DFT results

Within r²SCAN+rVV10, ThNI (R3̄m) is found to have a formation energy of -2.0 eV/atom.
Experimentally, WSe2 (P63/mmc) has a refractive index of 4.5. Experimentally, WSe2 (layered, uniaxial, P63/mmc) has a size of the birefringence of 1.34 (at 1550 nm, optically negative, spectroscopic ellipsometry). Within r²SCAN, of the electrons alone, WSe₂ (tungsten selenide) (P6̄m2) is found to have a Δn of 1.520 and an index of refraction (n) of 3.199.
Within r²SCAN+rVV10, AlB2-type ThAl₂ is found to have a majority-minus-minority spin polarisation of the current of 0.0 %, a √⟨v_F²⟩ of 4.91 10⁵ m/s, a minimum plasma energy ħω_p over all directions of 1.89 eV, a product of bulk resistivity and electron mean free path of 58.9 10⁻¹⁶ Ω m², a minimum ρλ over the transport axes of 54.1 10⁻¹⁶ Ω m² and a worst-axis ρλ product of 71.4 10⁻¹⁶ Ω m².
Zr₂HIBr₅ (Amm2) (wavelength: 633, thickness: 10) was studied in r2SCAN, where its lowest of the three principal plasma energies equals 0.08 eV, its transparency bandwidth above the lowest plasmon energy equals 2.00 eV, its power reflection coefficient at 633 nm equals 13 %, its plasmonic figure of merit −ε′/ε″ at 633 nm equals 0.00, its L* value equals 44 and its a* (+ red, − green) equals 0.00.
Rb₂Sr₂W₃O₁₂ (rubidium strontium tungsten oxide) (C2) was studied in r2SCAN, where its volume equals 19 Å^3/atom.
Within r²SCAN+rVV10, Hf₂CoIrBi₂ intermetallic (I4̄2d) is found to have an effective mass of electrons of 0.19 mₑ.
Within r2SCAN, BaHg₂P₂ (barium mercury phosphide) (P3̄m1) is found to have a volume of 26 Å^3/atom.
Within r2SCAN, YInAl₂ intermetallic (P4/mmm) is found to have a crystallographic density D_x of 5.12 g/cm^3, an E_compound − E_competing phases of 65 meV/atom and a DOS at E_F of 0.37 per eV per atom.
Within PBE, LiLaAu₂ intermetallic (Fm3̄m) is found to have a volume of 23 Å^3/atom.
antiperovskite SrPt₃P was studied in r2SCAN, where its phonon-limited resistivity at 300 K along the most conductive direction (r2SCAN) equals 148.27 uOhm cm, its ratio of the largest to the smallest principal resistivity calculated with r2SCAN equals 1.35, its ρ_ph(77 K) from Ziman's formula with r2SCAN equals 43.69 uOhm cm, its temperature coefficient of the phonon-limited resistivity at 300 K in r2SCAN equals 0.337 % per K, its τ_Drude (300 K, r2SCAN) equals 2.0 fs and its unscreened plasma frequency ω_p from the r²SCAN functional equals 3.69 eV.
Experiment gives TeSeO4 (P1) a volume of 15.14 Å³/atom (diffraction). TeSeO₄ (P2₁) was studied in r²SCAN+rVV10, where its volume equals 14 Å^3/atom.
InSnBr₃ (indium tin bromide) (R3̄) was studied in optB86b-vdW, where its computed bandgap energy equals 2.3 eV.
Within r²SCAN+rVV10, for the best-conducting or the mean polarisation, CsAu2Zn (R-3m) (wavelength: 633, thickness: 10) is found to have a ħω_p of the lowest plasmon (most conductive polarisation or polarisation average) of 6.47 eV.
Within r2SCAN, MgZrN₂ (magnesium zirconium nitride) (R3̄m) is found to have an effective mass of electrons of 0.39 mₑ.
SrAg₂Tl intermetallic (Pmma) was studied in PBEsol, where its λ⟨ω²⟩ equals 27 meV² and its ω_log equals 7.0 meV.
Within HSE06+D3, Zn₂P₂Se₆ (R3̄) is found to have a computed smallest direct band-gap energy E_g,dir of 2.64 eV and a crystallographic density D_x of 5.14 g/cm^3.